Formula & Space group & Case & Theory & Remark & Result & lab value \\
\hline
O₁₂Sc₆Te & R3̄ & Ga_Sc center, 1 in 12 & DFT (PBEsol) & doubtful: the cell isn't fully relaxed & computed widest gap near the Fermi level 3.408 eV; computed gap between filled and empty levels 3.408 eV & - \\
ordered Mg₀.₆₂₅Cd₀.₃₇₅S & P4̄ & - & DFT (r2SCAN) & - & computed widest gap near the Fermi level 2.999 eV; computed gap between filled and empty levels 2.999 eV & - \\
K2PdO2 & Cmc21 & - & MS-B86bl & - & computed widest gap near the Fermi level 1.914 eV; computed gap between filled and empty levels 1.914 eV & - \\
Cs₃FO₄S & P4̄3m & V_O⁰ center, 36-atom cell & DSH & - & computed widest gap near the Fermi level 7.285 eV; computed gap between filled and empty levels 7.285 eV & - \\
chalcopyrite zinc germanium arsenide & I4̄2d & Te_As center, 1 in 16 & hybrid DFT (HSE06) & - & computed widest gap near the Fermi level 0.830 eV; computed gap between filled and empty levels 0.000 eV & undoped ZnGeAs2 (I-42d): band gap = 1.15 eV \\
copper germanate (CuGeO₃) & - & Cr_Cu center in a sheet, 1 in 6 & optPBE-vdW & doubtful & computed widest gap near the Fermi level 0.693 eV & - \\
InAlPAs & P-4m2 & - & DFT (LDA) & - & computed widest gap near the Fermi level 0.970 eV; computed gap between filled and empty levels 0.970 eV & - \\
wurtzite-derived Mg₂N₃P & - & As_P center, 25% As & hybrid DFT (HSE06) & - & computed widest gap near the Fermi level 4.783 eV; computed gap between filled and empty levels 4.783 eV & undoped Mg2N3P (Cmc21): band gap = 5.0 eV (powder, diffuse reflectance) \\
Bi₂O₆Sr & P3̄1m & Nb_Bi center, 16.7% Nb & hybrid DFT (HSE06) & - & computed widest gap near the Fermi level 2.769 eV; computed gap between filled and empty levels 2.769 eV & undoped Bi2O6Sr (P-31m): optical gap = 2.0 eV (diffuse reflectance) \\
CaIrO3-type magnesium metagermanate & - & - & revPBE0 & - & computed widest gap near the Fermi level 5.542 eV; computed gap between filled and empty levels 5.542 eV & MgGeO3 (Pbca): optical gap = 5.68 eV (polycrystal, 295 K, diffuse reflectance) \\
CsRbTe & P4/nmm & - & CAM-B3LYP & - & computed widest gap near the Fermi level 5.037 eV; computed gap between filled and empty levels 5.037 eV & - \\
CaO₆Y₂Zr & R3 & - & hybrid DFT (HSE06) & - & computed widest gap near the Fermi level 6.230 eV; computed gap between filled and empty levels 6.230 eV & - \\